Q: What does WC give for Cu₅AuAg₂ [Imma] (remark: doubtful: it includes the strain energy of another functional's geometry)?
A: The energy relative to the ordered Cmmm structure is -9.365 meV per atom.

Task: estimate the DFT-HSE06 result for CsCuBr3 [I4/mmm].
Answer: E_f -1.08 eV/atom

Q: What does DFT-r2SCAN give for Pt₄Ca₅ [C2/m] (under biaxial strain of +0.75% in the (001) plane)?
A: The unit-cell edge length a is 10.68 Å, the cell length b is 4.349 Å, the lattice constant c is 10.14 Å, the D_calc is 7.493 g/cm³, the nearest-neighbor distance averaged over all atoms is 2.831 Å and the smallest first-neighbour distance of calcium is 2.844 Å.

Task: estimate the DFT-r2SCAN result for Cd₄KRbCs₂P₄ [C2/m].
Answer: smallest first-neighbour distance of cadmium 2.545 Å and maximum first-shell bond length around cadmium 2.561 Å

Q: What does DFT-PBEsol give for ordered Zr₀.₈Ti₀.₂O [C2/m]?
A: The electronic density of states near the Fermi level (within about 0.2 eV) is 0.393 states/eV per atom.

Task: estimate the HSE12 result for Pt₂SnS₃Se₃ [Cm].
Answer: theoretical energy gap 0.84 eV

Task: estimate the PBEsol+DMFT result for InPd₄Mn₃ [I4/mmm] (remark: not the ground state).
Answer: largest paramagnetic-state d-shell local moment at long times 3.951 Bohr magnetons and highest instantaneous on-site magnetic moment of the d electrons 4.035 Bohr magnetons

Task: estimate the B1WC result for W₂MnMgO₈ [P2] (collinear up-up-down state).
Answer: theoretical energy gap 2.53 eV

Task: estimate the rigid-ion Morse (force field) result for ZrGeO₄ [Cmmm].
Answer: mean atomic volume 11.1 Å³ per atom
When ZrGeO4 (I41/a) is measured, the volume is 10.41 Å³/atom (diffraction).

Task: estimate the DFT-PBEsol result for CoTaZrSi₂ [I4̄m2].
Answer: magnetic moment per atom 0.31 Bohr magnetons per atom

Q: What does DFT (LDA) give for a nanosheet of BiOI?
A: The average electron effective mass is 0.17 m_e.

Task: estimate the optB88-vdW result for AgCaF₄ [I4/mcm].
Answer: mean atomic volume 14.1 Å³ per atom

Task: estimate the r²SCAN+D4 result for monoclinic benzene (C₆H₆) (remark: doubtful).
Answer: direction-averaged hole mass mh (harmonic mean) 3.918 m_e

Task: estimate the DFT-PBEsol result for FeCu3C6N6 [P-31m] (-1.5% biaxial strain in the (11-20) plane) (remark: doubtful).
Answer: unit-cell edge length a 6.560 Å and lattice constant c 6.832 Å

Task: estimate the MACE-MPA-0 (machine-learned potential) result for thortveitite-type In₂Si₂O₇.
Answer: mean atomic volume 12.4 Å³ per atom
Measurements on it find a volume of 11.89 Å³/atom (300 K, diffraction).

Task: estimate the DFT-PBEsol result for CuLiMgGeSTe₃ [P1] (remark: doubtful).
Answer: average electron effective mass 0.33 m_e

Task: estimate the DFT-PBEsol result for SrTiAs2O8 [C2/c] (on the lattice of SrTiP2O8).
Answer: average electron effective mass 1.51 m_e

Task: estimate the HSE06+BSE result for AgBaPO₄ [P4̄2c].
Answer: lowest direct exciton binding energy 1.442 eV, lowest dipole-allowed exciton energy 2.819 eV, reflectivity at 589 nm 6.931 % and refractive index at 589 nm 1.715

Q: What does r²SCAN+rVV10 give for Pt₃Fe [I4/mmm] (under biaxial strain of +0.75% in the (001) plane)?
A: The mean atomic volume is 14.6 Å³ per atom.
Measurements on unstrained Pt3Fe (Pm-3m) find a volume of 14.42 Å³/atom (diffraction).

Q: What does RS-DDH give for CdPb₂S₂Se [Imm2]?
A: The theoretical energy gap is 0.84 eV.

Task: estimate the DFT-r2SCAN result for GaAl₂Cr₆B₆ [C2/m] (under biaxial strain of +2% in the (100) plane).
Answer: theoretical energy gap 0.00 eV

Task: estimate the DFT-HSE06 result for YKRb₂F₆ [Fm3̄m].
Answer: energy at which optical absorption first reaches 10 per micrometre 9.669 eV, reflectivity at 589 nm 2.609 %, refractive index at 589 nm 1.385, imaginary part of the refractive index at 589 nm 0.000, refractive index at 193 nm 1.452 and imaginary part of the refractive index at 193 nm 0.000

Q: What does r²SCAN+D3(BJ) give for Sn₃Hf₂Se₁₀ [C2/m]?
A: The mean atomic volume is 26.1 Å³ per atom.

Task: estimate the DFT-PBEsol result for Pb5SiC4 [Cm].
Answer: D_calc 8.366 g/cm³, nearest-neighbor distance averaged over all atoms 2.042 Å, unit-cell edge length a 12.47 Å, cell length b 3.434 Å, lattice constant c 10.36 Å and β angle of the conventional unit cell 95.62 deg

Task: estimate the DFT-r2SCAN result for Cu₄PdCa₅ [P4/mmm] (cell parameters taken from Ca₅PdAg₄).
Answer: nearest-neighbor distance averaged over all atoms 3.149 Å and mean first-shell distance at the Cu site 3.302 Å

Q: What does mBJ give for Bi₂SrO₆ [P3̄1m] (uniaxial [112̄0] strain of +1%)?
A: The median optical transition energy is 7.908 eV.

Q: What does DFT-r2SCAN give for GaTi₇N₂ [Fm3̄m]?
A: The unit-cell edge length a is 8.255 Å, the D_calc is 5.111 g/cm³ and the nearest-neighbor distance averaged over all atoms is 2.235 Å.

Task: estimate the r²SCAN+SOC result for 1T-NbTe₂.
Answer: electronic density of states near the Fermi level (within about 0.2 eV) 0.648 states/eV per atom

Task: estimate the rev-vdW-DF2 result for FeLiI₄ [P2/m].
Answer: mean atomic volume 30.8 Å³ per atom

Task: estimate the GFN1-xTB (tight binding) result for Al₅InAs₃P₃ [P3m1] (uniaxial [112̄0] strain of -2.25%).
Answer: mean atomic volume 22.1 Å³ per atom

Task: estimate the HSE06+D3(BJ) result for C4H10Te [P1] (remark: doubtful: it includes the strain energy of another functional's geometry).
Answer: E_f -0.12 eV/atom

Q: What does HSEsol give for AcCd2BiO6 [R3] (-1.2% biaxial strain in the (0001) plane)?
A: The theoretical direct band gap is 2.340 eV.